## Co2AuSi2 (P4/mbm, no. 127)
GGA-PBEsol results
volume: 12.0 Å3/atom

## ordered Mg0.5Cd0.5CN2 (R-3m, no. 166), superlattice period 1 + 1
vdW-DF results
volume: 12.9 Å3/atom

## CuBC4N4 (P-43m), -1.5% uniaxial strain along [001]
optB88-vdW results
volume: 15.9 Å3/atom

## 4Hb-tantalum disulfide (P63/mmc, no. 194), (0001) in-plane biaxial strain of -0.5%
r²SCAN+D3(BJ)-ATM results
volume: 19.2 Å3/atom
experiment: unstrained TaS2 (Fmm2): volume 35.06 Å³/atom (diffraction)

## SnGe2SSeTe (Cm, no. 8)
HSE06 hybrid DFT results
remark: doubtful: it relaxed to a cell whose proportions differ from the given one's by over 8%
volume: 26.6 Å3/atom

## Heusler TiFe2Sn (Fm-3m)
BEEF-vdW results
volume: 13.8 Å3/atom
experiment: volume 13.96 Å³/atom (diffraction)

## SnSiO4 (Pmmm)
HISS results
volume: 9.8 Å3/atom

## VPbO2 (R-3m)
LDA+U results
volume: 14.0 Å3/atom

## InGa5Bi6 (P3m1, no. 156), (0001) in-plane biaxial strain of -1%
GGA-PBEsol results
volume: 32.4 Å3/atom

## NbW (Cmmm, no. 65), P = 5 GPa
HSE06 hybrid DFT results
volume: 16.3 Å3/atom

## RbLi2SeCl (I4mm, no. 107)
DFT-LDA results
volume: 22.0 Å3/atom

## SrMgS2 (P4/mmm, no. 123)
PBEsol+SOC results
volume: 22.7 Å3/atom

## N (P42/mnm)
HSE06+D3 results
remark: doubtful: two programs disagree under rev-vdW-DF2
volume: 21.0 Å3/atom

## L21 MnRh2Ti
GGA-PBEsol results
volume: 13.9 Å3/atom

## V2MoCr (F-43m, no. 216)
HSE12s results
volume: 13.0 Å3/atom

## AuAs (I4/mmm, no. 139)
r2SCAN meta-GGA results
volume: 20.3 Å3/atom

## Nb3W3Mo3Mn2Fe (Imm2, no. 44)
SevenNet-0 (machine-learned potential) results
volume: 15.4 Å3/atom

## Ca2Rh3Co (R-3m, no. 166)
PET-OMat-S (machine-learned potential) results
volume: 17.4 Å3/atom

## MgTiZn (P4/nmm, no. 129)
r²SCAN+SOC results
volume: 17.5 Å3/atom

## AgIn2 (R-3m)
HSE06 hybrid DFT results
volume: 23.3 Å3/atom
experiment: AgIn2 (I4/mcm): volume 22.17 Å³/atom (diffraction)

## TaNb2 (Cmcm, no. 63)
HSE06 hybrid DFT results
volume: 17.9 Å3/atom

## LaScO3 (P-6m2)
GGA-PBEsol results
volume: 18.3 Å3/atom
experiment: LaScO3 (Pnma): volume 13.31 Å³/atom (diffraction)

## ordered Sn0.125Si0.875 (Cm, no. 8)
GGA-PBEsol results
volume: 21.6 Å3/atom

## SrMg5 (P6/mmm, no. 191)
HSE06 hybrid DFT results
volume: 28.1 Å3/atom

## Cd3SeTe2 (P-4m2, no. 115)
PET-MAD-S 1.6 (machine-learned potential) results
volume: 33.1 Å3/atom

## HfZr2Ru3 (P4/mmm, no. 123), uniaxial strain ∥ [001]: -1.5%
MACE-MPA-0 (machine-learned potential) results
volume: 17.3 Å3/atom

## Pd2ZnAl (Fm-3m)
MACE-MPA-0 (machine-learned potential) results
volume: 14.5 Å3/atom

## ordered Ga0.5Al0.5As0.5Sb0.5 (R3m, no. 160), (0001) in-plane biaxial strain of -3%
LAK results
volume: 26.1 Å3/atom

## LuInW2O8 (P-3m1, no. 164)
GGA-PBEsol results
volume: 18.7 Å3/atom

## MgScIrSi (F-43m, no. 216)
DFT-LDA results
volume: 14.8 Å3/atom

## ordered Hg0.25Zn0.75Se0.5Te0.5 (R3m, no. 160), uniaxial strain ∥ [1-100]: +2%
PBEsol+D3 results
volume: 26.6 Å3/atom

## Y2AsBi (P4/nmm, no. 129)
HISS results
volume: 32.1 Å3/atom